Lattice constant a: calculated and measured

DyCo2Si2 (I4/mmm). Calculations give 3.828 Å with GGA-PBEsol. In the lab it is 3.885 Å (diffraction).

hexagonal CsNiF3 (P63/mmc). Calculations give 6.337 Å with PBE+U and 6.159 Å with GGA-PBEsol. Measurements give 6.24 Å (2H, X-ray diffraction) and 6.23 Å (BaNiO3 type).

Eu4Sb2O (I4/mmm). Calculations give 4.766 Å with GGA-PBEsol. Measurements give 4.919 Å.

ThNi2B2C (I4/mmm). Calculations give 3.688 Å with r²SCAN. In the lab it is 3.7 Å (polycrystal, powder X-ray diffraction).

In4SnSe4 (Pa-3). Calculations give 12.94 Å with HSE. In the lab it is 12.69 Å.

LaIr3B2 (P6/mmm). Calculations give 5.57 Å with r²SCAN and 5.541 Å with GGA-PBEsol. In the lab it is 5.546 Å (300 K, powder XRD) and 5.543 Å (CeCo3B2 type).

Cu3FeS4 (I-42m). Calculations give 5.139 Å with GGA-PBEsol and 5.218 Å with r²SCAN. In the lab it is 5.26 Å (powder X-ray diffraction).

huntite-type TmAl3B4O12. Calculations give 9.288 Å with GGA-PBEsol. Measurements give 9.282 Å (huntite).

LuRhSn (P-62m). Calculations give 7.539 Å with r²SCAN. In the lab it is 7.529 Å (Fe2P type, X-ray diffraction).

LiPdGaF6 (P-31c). Calculations give 5.066 Å with r²SCAN. Experiment gives 5.057 Å (single crystal, single-crystal four-circle diffractometry).

stannite Ag2ZnGeS4. Calculations give 5.321 Å with r²SCAN and 5.361 Å with HSE. In the lab it is 5.75 Å (tetragonal) and 5.746 Å (Cu2FeSnS4 type, powder XRD).

rock-salt VN (Fm-3m). Calculations give 4.183 Å with PBE0, 4.118 Å with GGA-PBE and 4.106 Å with r²SCAN. Measurements give 4.139 Å (face centred cubic), 4.13 Å (NaCl type), 4.14 Å (cF8) and 4.113 Å (rock salt).

Li2WO4 (R-3). Calculations give 14.4 Å with PBE0, 14.4 Å with HSE and 14.55 Å with GGA-PBE. Experiment gives 14.361 Å (diffraction) and 14.376 Å (powder X-ray diffraction).

layered double perovskite Cs4CdBi2Cl12. Calculations give 7.627 Å with r²SCAN. In the lab it is 7.588 Å (298 K, powder XRD).

LuRu2Si2 (I4/mmm). Calculations give 4.157 Å with GGA-PBE and 4.114 Å with GGA-PBEsol. In the lab it is 4.131 Å (diffraction) and 4.136 Å (diffraction).

PbO2 (P42/mnm). Calculations give 4.379 Å with GGA-PBEsol. Experiment gives 4.952 Å (plattnerite), 4.946 Å (rutile) and 4.93 Å (rutile).